First-principles data

| compound | space group | theory | remark | bulk over shear modulus | longitudinal sound speed [km/s] | transverse sound speed [km/s] | mean sound speed [km/s] | Debye temperature [K] | minimum lattice thermal conductivity [W/(m K)] | lab value |
|---|---|---|---|---|---|---|---|---|---|---|
| Eu2Mo3O12 | C2/c | r2SCAN | - | 2.11 | 4.40 | 2.37 | 2.65 | 327 | 0.88 | - |
| C14H28CoNa2O20 | P-1 | r2SCAN+U+rVV10 | - | 2.18 | 5.04 | 2.69 | 3.01 | 437 | 1.4 | - |
| TlSe-type indium monotelluride | - | r2SCAN+rVV10 | - | 1.64 | 2.71 | 1.57 | 1.75 | 164 | 0.32 | Debye temperature = 169 K (single crystal, calorimetric, T^3 term of the specific heat) |
| SnAu6Mn | C2/m | r2SCAN | metallic, and in good metals electrons carry most of the heat | 6.66 | 3.08 | 1.09 | 1.24 | 141 | 0.43 | - |
| PdSr | Pnma | r2SCAN | metallic, and in good metals electrons carry most of the heat | 2.15 | 3.45 | 1.85 | 2.06 | 204 | 0.44 | - |
| SnCd2SiAs4 | I-42m | r2SCAN+rVV10 | - | 2.29 | 4.30 | 2.26 | 2.52 | 254 | 0.56 | - |
| Zn4Cu4Ni | I4/mmm | r2SCAN | metallic, and in good metals electrons carry most of the heat | 3.02 | 4.78 | 2.29 | 2.58 | 333 | 0.98 | - |
| Ba8As5Se | I-4 | r2SCAN+rVV10 | metallic, and in good metals electrons carry most of the heat | 1.87 | 3.35 | 1.87 | 2.09 | 190 | 0.37 | - |